First-principles data

crystal & space group & case & lab value & theory & result \\
\hline
triclinic In4Sn3O12 & P-1 & Zn_In & - & r²SCAN, against HSE06's band edges & donor energy level below the bottom of the conduction band 1.54 eV; ionisation energy of the defect's deepest level with respect to the closer band edge 1.22 eV; dopant acceptor ionisation energy from the valence-band edge 1.22 eV \\
tetragonal barium triselenide & P-421m & - & - & G0W0@r²SCAN (with r²SCAN's spin-orbit coupling added) & computed minimum direct band gap (G0W0+SOC) 2.32 eV; computed difference between the direct and fundamental band gaps (G0W0+SOC) 0.10 eV \\
triclinic Cd8Al8Sb7PTe8 & P1 & - & - & HSEsol & volume per atom 30.3 Å^3/atom \\
orthorhombic Zn2AsN3 & Cmc21 & - & - & r²SCAN & volume per atom 11.5 Å^3/atom \\
tetragonal UMg2Rh5 & I4/mmm & - & - & r²SCAN & bulk modulus 165 GPa \\
K2SrCdSb2 & Pmc21 & - & - & r²SCAN & volume per atom 33.9 Å^3/atom \\
wurtzite InP & P63mc & - & InP (F-43m): volume = 25.03 Å³/atom (diffraction) & r²SCAN+rVV10 & volume per atom 25.5 Å^3/atom \\
Zn2AlO2N & Cmc21 & - & - & r²SCAN+rVV10 & volume per atom 11.2 Å^3/atom \\
tetragonal RbCu4Se3 & P4/mmm & - & - & r²SCAN+rVV10 & E_f -0.45 eV per atom \\
monoclinic InGa3N4 & Cm & face: (0 1 0) & - & a search for surface states (r²SCAN) & computed energy range of the band gap covered by surface states 0.04 eV; computed in-gap extent of occupied surface states above the bulk VBM 0.00 eV; computed in-gap extent of unoccupied surface states below the bulk CBM 0.04 eV \\
tetragonal NaCu4Al8 & I4/mmm & no spin & - & r²SCAN & theoretical density 4.21 g/cm3; E_coh 3.67 eV per atom; D(EF) 0.191 per eV per atom \\
HfCuSi & Pnma & - & - & r²SCAN & volume per atom 14.9 Å^3/atom \\